Simulation summary

| compound | symmetry | system | theory | remark | result | experiment |
|---|---|---|---|---|---|---|
| rhombohedral Ca2Cu3Si | #166 | constrained to the Ca2Ir3Si lattice | HSE06 hybrid DFT | - | density of electronic states g(E) within roughly 0.2 eV on either side of the Fermi level 0.355 states/eV per atom | - |
| Zn4SeTe3 | P3m1 | - | mTASK | - | electron effective mass m* 0.19 m₀ | - |
| rhombohedral ordered GaP0.25As0.5Sb0.25 | #160 | - | revTPSS | - | calculated band gap E_g 0.00 eV | - |
| monoclinic HgSnSTe | #12 | constrained to the PbSnSTe lattice | HSE06 hybrid DFT | - | calculated band gap E_g 0.00 eV | - |
| cubic Laves phase LaMg2 | - | - | DFT (PBEsol) | - | volume per atom 27.3 Å^3/atom | volume 28.27 Å³/atom (diffraction) |
| orthorhombic CaIn2O4 | #63 | +1.5% equibiaxial strain in (100) | SevenNet-l3i5+D3(BJ) (machine-learned potential) | - | frequency of the lowest Γ-point optical mode (negative values denote imaginary frequencies) 47.59 1/cm | - |
| cubic ordered Ba0.75Ca0.25Se | #221 | - | DFT (PBEsol) | - | incompressibility 42 GPa | - |
| rhombohedral RbTlPb2Cl6 | #146 | constrained to the KTlPb2Cl6 lattice | DFT (PBEsol) | - | frequency of the lowest Γ-point optical mode (negative values denote imaginary frequencies) 37.67 1/cm | - |
| orthorhombic CuGeO3 | - | - | PBEsol+SOC | not the ground state | magnetic moment per atom 0.20 μB/atom | - |
| cubic Mo6IrPt | #200 | - | vdW-DF-C09 | doubtful: it includes the strain energy of another functional's geometry | E_f -0.09 eV/atom | - |
| cubic Ca6ZrSe8 | #225 | at 4 GPa | r2SCAN+D3(BJ)-ATM | - | calculated band gap E_g 1.83 eV | - |
| trigonal Ca2NH | #164 | - | HSE06 hybrid DFT | - | E_f -0.71 eV/atom | - |
| TiIrRhIn | I-4m2 | - | optB88-vdW | - | density of electronic states g(E) within roughly 0.2 eV on either side of the Fermi level 0.324 states/eV per atom; average Fermi velocity 5.870 10⁵ m/s | - |
| orthorhombic ordered BeCdS0.5Te1.5 | #25 | - | MS-PBEl | - | E_f -0.43 eV/atom | - |
| tetragonal AgFeI4 | #82 | - | DFT (PBEsol) | not the ground state | volume per atom 36.8 Å^3/atom | - |
| tetragonal Li2YGaTe4 | #82 | - | DD-PBE0 | - | calculated lowest direct band-gap energy E_dir 2.752 eV | - |
| hexagonal SrLi2 | #191 | - | DFT (PBEsol) | - | ρλ perpendicular to the c-axis 15.12 10⁻¹⁶ Ω m²; c-axis resistivity–mean free path product 24.00 10⁻¹⁶ Ω m² | - |
| monoclinic ordered K0.5Rb0.5AlTe2 | #10 | - | GW (G0W0@HSE06) | - | calculated lowest direct band-gap energy E_dir 3.409 eV | - |
| orthorhombic CaMgS2 | #63 | - | DFT-LDA | - | electron effective mass m* 0.55 m₀ | - |
| Sn2GePb5 | Cmm2 | +3% biaxial strain in the (001) plane, other dimensions held | AM05 | - | density of electronic states g(E) within roughly 0.2 eV on either side of the Fermi level 0.260 states/eV per atom; total energy per atom referenced to zero strain 13.92 meV atom⁻¹; mean biaxial stress (tension positive) 1.857 GPa | - |
| tetragonal AgHg2BS4 | #82 | - | DFT (PBEsol) | doubtful | orientationally averaged effective hole mass (harmonic average) 0.164 m₀ | - |
| Zn2PBr | P-4m2 | - | PET-OMAD-S (machine-learned potential) | - | single-crystal elastic constant C44 19.30 GPa; ν_H 0.314; polycrystalline longitudinal sound velocity 4.188 km s⁻¹; transverse acoustic velocity v_T in polycrystalline form 2.181 km s⁻¹; Θ_D (elastic) 256.5 K | - |
| tetragonal CsKPdH2 | #107 | - | MGGAC | - | orientationally averaged effective hole mass (harmonic average) 1.536 m₀ | - |
| tetragonal RuAsO4 | #109 | - | HSE06 hybrid DFT | - | density of electronic states g(E) within roughly 0.4 eV on either side of the Fermi level 0.206 states/eV per atom | - |